DFT results

## ThO2 (Fm-3m)
r²SCANh results
lattice constant a: 5.593 Å
experiment: a = 5.597 Å (cubic)

## Th3Si2 (P4/mbm)
revTPSS results
lattice constant a: 7.788 Å
lattice constant c: 4.123 Å
experiment: a = 7.835, c = 4.154 Å (diffraction)

## pyrite-type manganese ditelluride
HSE06 hybrid DFT results
energy of formation: -0.51 eV per atom
experiment: formation enthalpy -30 kcal/mol (298 K)

## Magnéli phase V5O9 (P-1, no. 2)
HSE06+D3 results
net moment: 0.50 μB per atom

## stibnite Sb2S3 (Pnma)
r2SCAN meta-GGA results
energy of formation: -0.31 eV per atom
experiment: formation enthalpy -35.7 kcal/mol (291 K)

## Bi2CdS4 (C2/m), on the r2SCAN+rVV10 structure
HSE06 hybrid DFT results
calculated band gap: 1.99 eV

## VCl3 (R-3)
DFT (PBEsol) results
net moment: 0.50 μB per atom

## rubidium lead bromide (RbPb2Br5) (I4/mcm, no. 140)
r²SCANh results
volume: 33.3 Å³ per atom
experiment: volume 32.05 Å³/atom (diffraction)

## C1b MnNiSb
HSE06+D3 results
Debye temperature: 344 K
experiment: Debye temperature 312 K (bulk value, inelastic neutron scattering)

## bcc molybdenum
BLYP results
isotropic shear modulus: 100 GPa
isotropic Young's modulus: 264 GPa
isotropic Poisson's ratio: 0.313
elastic constant C11: 416 GPa
elastic constant C12: 146 GPa
elastic constant C13: 146 GPa
experiment: shear modulus 126 GPa (polycrystal, 293 K), Young's modulus 330 GPa (annealed), Poisson's ratio 0.32 (bcc, 298 K), C11 463 GPa (single crystal, 293 K), C12 172 GPa (cubic, single crystal, 298 K, adiabatic)

## cubic strontium dichloride
revPBE results
electronic permittivity: 2.78
experiment: electronic permittivity 2.86 (single crystal, 300 K, from classical oscillator fit to measured reflectivity, far-infrared reflectivity)

## SmScO3 (Pnma), on the r2SCAN structure
r²SCAN0 results
remark: 4f levels left out
calculated band gap: 7.39 eV
experiment: SmScO3 (Pnma): band gap 5.55 eV (film, ellipsometry)

## beta-Bi2Mo2O9
PBE+D3 results
remark: D3 may have made this false
lattice constant a: 11.899 Å
lattice constant b: 10.851 Å
lattice constant c: 16.863 Å
cell angle β: 134.65 degrees

## YbPO4 (ytterbium(III) phosphate) (I4_1/amd, no. 141)
revPBE results
energy of formation: -2.53 eV per atom
experiment: formation enthalpy -1937 kJ/mol (powder, 298 K, oxide-melt drop solution calorimetry)

## wurtzite beryllium monoxide (P6_3mc, no. 186), r²SCAN-relaxed geometry
r²SCAN with independent particles and HSE06's gap, at 589 nm results
refractive index: 1.69
birefringence: 0.0135
experiment: refractive index 1.719 (bromellite (wurtzite type), at 589 nm), size of the birefringence 0.014 (single crystal)

## corundum-type Co4Nb2O9
PBE+U results
static permittivity: 22.2
experiment: static permittivity 11 (ceramic, microwave frequency)

## tetragonal titanium dodecaberyllide
rev-vdW-DF2 results
bulk modulus: 127 GPa
experiment: bulk modulus 123 GPa

## paraelectric antimony sulphoiodide
HSEsol results
energy of formation: -0.35 eV per atom
experiment: SbSI (phase not stated): formation enthalpy -25.4 kcal/mol (vapour pressure measurement)

## barium neodymium zinc oxide (BaNd2ZnO5) (I4/mcm, no. 140)
r²SCAN+D4 results
energy of formation: -3.09 eV per atom

## PbBrF (lead bromide fluoride) (P4/nmm, no. 129)
r2SCAN meta-GGA results
isotropic shear modulus: 17.1 GPa
isotropic Young's modulus: 44.7 GPa
isotropic Poisson's ratio: 0.306
elastic constant C11: 78.0 GPa
elastic constant C12: 39.2 GPa
elastic constant C13: 32.4 GPa

## ZnTe (F-43m)
SCAN results
bulk modulus: 49 GPa
experiment: bulk modulus 52.8 GPa (zincblende, low-temperature limit)

## Ruddlesden-Popper Ba3Zr2S7 (P4_2/mnm, no. 136)
HSE06+D3 results
lattice constant a: 7.021 Å
lattice constant c: 24.954 Å
experiment: a = 7.071, c = 25.418 Å (n=2 Ruddlesden-Popper, tetragonal, single crystal, 100 K, single-crystal X-ray diffraction)

## CoSb2O6 (P42/mnm)
DFT-LDA results
energy of formation: -1.52 eV per atom

## intermetallic ScNi (Pm-3m, no. 221)
r²SCAN+D4 results
volume: 15.4 Å³ per atom
experiment: volume 15.94 Å³/atom (diffraction)

## GdVO4 (gadolinium orthovanadate) (I4_1/amd, no. 141)
B3LYP results
calculated band gap: 4.82 eV

## pyrite-type nickel disulphide
HSE06 hybrid DFT results
energy of formation: -0.62 eV per atom
experiment: formation enthalpy -133.89 kJ/mol, or -0.46255 eV/atom (298 K)

## copper manganese oxide (CuMnO2) (C2/m, no. 12)
HSEsol results
spin moment of Mn: 3.28 μB
experiment: ordered moment 3.03 μB (for Mn, 4 K, neutron powder diffraction)

## CaCuP2O7 (P2_1/c, no. 14)
HSE06+D3 results
remark: in its own antiferromagnetic order
net moment: 0.00 μB per atom

## spinel cadmium selenochromite, geometry from r2SCAN with Grimme's D3 correction
HSE06 hybrid DFT results
remark: on the structure from r²SCAN+D3
electronic permittivity: 8.74
experiment: electronic permittivity 11.3 (spinel, 80 K)

## Ce3Ga3Ge2O10S3 (P-62c)
rVV10 results
energy of formation: -2.21 eV per atom

## titanium aluminum nitride (Ti2AlN) (P6_3/mmc, no. 194)
PBE+D3 results
lattice constant a: 2.957 Å
lattice constant c: 13.474 Å
experiment: a = 2.991 Å (hexagonal H phase)

## δ-aluminium oxide hydroxide (Pmn2_1, no. 31)
MS2 results
volume: 7.1 Å³ per atom
experiment: volume 7.05 Å³/atom (diffraction)